Computed values

When Se substituting for S (next to 6 Ca) in Ca2MgS3 (P-3m1) (1 in 12) is calculated with GW (G₀W₀@PBEsol), the calculated largest energy gap near the Fermi level is 4.055 eV and the calculated E_gap (HOMO-LUMO) is 4.055 eV. We ran HSEsol on O-site Si (Si_O) (site 3 of 4) in h-yttrium indium oxide (1/18 substitution) and found that its calculated largest energy gap near the Fermi level is 1.897 eV and its calculated E_gap (HOMO-LUMO) is 0.000 eV. As measured, undoped YInO3 (P63cm) has a band gap of 3.8 eV (powder, diffuse reflectance edge).